According to r2SCAN meta-GGA, dimanganese boride (Mn2B) (space group I4/mcm, tetragonal) (biaxial ε∥ = +1%, (100) plane) (remark: without LO-TO splitting) has a highest optical phonon frequency at Γ of 631 cm-1.
According to AM05, YScSe2 (space group R-3m, rhombohedral) (remark: doubtful: it includes the strain energy of another functional's geometry) has a formation energy from the elements of -1.8 eV atom⁻¹.
At the MACE-MPA-0 (machine-learned potential) level, SrInGaSe4 (space group I222, orthorhombic) shows a VRH shear modulus G of 15.70 GPa, an aggregate Young's modulus Y (VRH) of 39.62 GPa, a Γ-point frequency of the computational cell's topmost phonon branch of 247.6 cm-1, a Voigt-Reuss-Hill Poisson ratio ν_VRH of 0.262, a vL (polycrystal) of 3.191 km s⁻¹ and a transverse elastic wave velocity in the polycrystal of 1.812 km s⁻¹.
According to r2SCAN meta-GGA, Sn3PbS8 (space group R-3, rhombohedral) (remark: doubtful: the gap is so narrow that the bands may be inverted) has a CBM effective mass of 0.62 m_e.
According to MS-B86bl, Zr4AuGaN2 (space group P-6m2) has an average volume per atom of 16 Å³/atom.
At the r2SCAN meta-GGA level, pyrite-type platinum pernitride shows an average volume per atom of 9 Å³/atom.
At the DFT (PBEsol) level, CrCu5 (space group Cmmm, orthorhombic) (remark: not the ground state) shows an average volume per atom of 12 Å³/atom.
At the DFT (PBEsol) level, Fe4Ni5 (space group I4/mmm, tetragonal) shows a magnetization M of 1.5 μ_B/atom.
At the r2SCAN meta-GGA level, BaAcGaO4 (space group I4mm, tetragonal) shows a formation energy from the elements of -2.9 eV atom⁻¹.
At the DFT (PBEsol) level, Al4InNPAs3 (space group Cm, monoclinic) shows an average volume per atom of 20 Å³/atom.
When CdSe0.8Te0.2 (alloy, P63mc) is measured, the band gap is 1.56 eV (film, optical absorption). At the B1WC level, ordered CdSe0.8Te0.2 (space group R3m, rhombohedral) shows a calculated band gap of 0.8 eV.
At the AM05 level, tellurium (Te) (space group Pm-3m, cubic) (P = 4.5 GPa) shows a density of states N(E) averaged over approximately EF ± 0.2 eV of 0.516 states/eV per atom, a mean Fermi speed of 16.60 10⁵ m/s, a direction-averaged Drude plasma frequency of 11.38 eV and an orientation-averaged ρλ product of 6.335 10⁻¹⁶ Ω m².
According to HSE06 hybrid DFT, Ti3NbMoAl (space group I4/mmm, tetragonal) has a calculated band gap of 0.0 eV.
According to GW (G0W0 from HSE06), MgZn5O6 (space group P3m1, trigonal) has a calculated minimum direct energy gap of 3.430 eV.
At the optB88-vdW level, Al2S2BrI (space group Pmm2, orthorhombic) shows an average volume per atom of 25 Å³/atom.
At the HISS level, MoPt2-type CrNi2 shows an average volume per atom of 10 Å³/atom.